DFT results

compound; space group; system; theory; result; lab value
InTaO4; Cmcm; -; HSE06; electron effective mass m* 0.58 m₀; -
BaNbP2O8; P-3m1; -; SevenNet-0 (machine-learned potential); volume 15.3 A^3/atom; -
In2Ge; Fm-3m; -; r2SCAN; mean Fermi speed 8.948 10⁵ m/s; -
GaAl2BSb4; Imm2; -; HSE06; calculated bandgap 0.00 eV; -
Lu2Si2O7 (lutetium pyrosilicate); C2/m; under an applied pressure of 4.5 GPa; r2SCAN; volume 12.2 A^3/atom; Lu2Si2O7 (C2/m) at ambient pressure: volume 12.51 Å³/atom (293 K, diffraction)
HfPdAu; I4mm; lattice fixed to that of HfPdCu; r2SCAN; incompressibility 276 GPa; -
K2Mn2STeSe; Cm; -; PBEsol; net spin moment 1.43 μB per atom; -
Sc3S2; R-3m; -1.5% biaxial strain in the (10-10) plane; r2SCAN; strain along the (10-10) plane normal 1.066 %; -
V6NiGa; Pm-3; -; PBEsol+DMFT; "maximum long-time d-shell magnetic moment in the paramagnetic phase 0.401 μB; highest instantaneous on-site magnetic moment of the d electrons 1.927 μB; quasiparticle mass renormalisation 1.433"; -
SrAuAs; P-6m2; at 0.5 GPa; PBEsol; volume 24.0 A^3/atom; -
Ru3Al2Si; Cmmm; +3% (100) biaxial strain; r2SCAN; "lattice constant a 4.096 Å; lattice parameter b 12.89 Å; c 3.040 Å; D_calc 7.969 g/cm3; average nearest-neighbor distance ⟨d_NN⟩ 2.553 Å; smallest first-neighbour distance of silicon 2.551 Å"; -
LiHfCoGe; F-43m; -; WC; formation energy per atom -0.54 eV per atom; -
Ga2NAs; R3m; -0.8% (0001) biaxial strain; SevenNet-0 (machine-learned potential); "total energy per atom referenced to zero strain 0.902 meV atom⁻¹; mean biaxial stress (tension positive) -0.990 GPa"; -
SrTlO6I; P312; -3% strain along [1-100], no Poisson relaxation; DD-r²SCANH; calculated lowest direct bandgap 4.853 eV; -
YSc2GaN4; Cm; -; r2SCAN; electron effective mass m* 0.35 m₀; -
TaRu4Au; F-43m; -; TM; calculated bandgap 0.00 eV; -
CaCu4P2; P42/mnm; -; r2SCAN; "lattice constant a 7.256 Å; c 3.777 Å; D_calc 5.949 g/cm3; average nearest-neighbor distance ⟨d_NN⟩ 2.430 Å"; -
Mo3RuIrPt; Amm2; -2.4% uniaxial strain along [001]; r2SCAN; "d_max from Pt to its first coordination shell 2.797 Å; average transverse strain 0.815 %"; -
HfSi3C4; Amm2; -; GFN1-xTB (tight binding); electron effective mass m* 0.63 m₀; -
ZrTiO4 (zirconium titanate); I-4m2; -; r2SCAN; "D_calc 4.354 g/cm3; average nearest-neighbor distance ⟨d_NN⟩ 1.986 Å; lattice constant a 3.900 Å; c 10.18 Å; ⟨d_NN⟩ (Zr site, 6-fold coordination) 2.081 Å"; ZrTiO4 (orthorhombic, Pbcn): density 5.15 g/cm³ (theoretical density from unit cell)
CoAgCu3; R3m; -3% biaxial strain in (0001), no Poisson relaxation; r2SCAN; net spin moment 0.36 μB per atom; -
W2NbS6; P-6m2; -; rVV10; formation energy per atom -0.97 eV per atom; -
CoNiAs; Pnma; -; PBEsol; formation energy per atom -0.28 eV per atom; -
C24H14N2O2Se2; P21/c; -; rVV10; formation energy per atom -0.08 eV per atom; -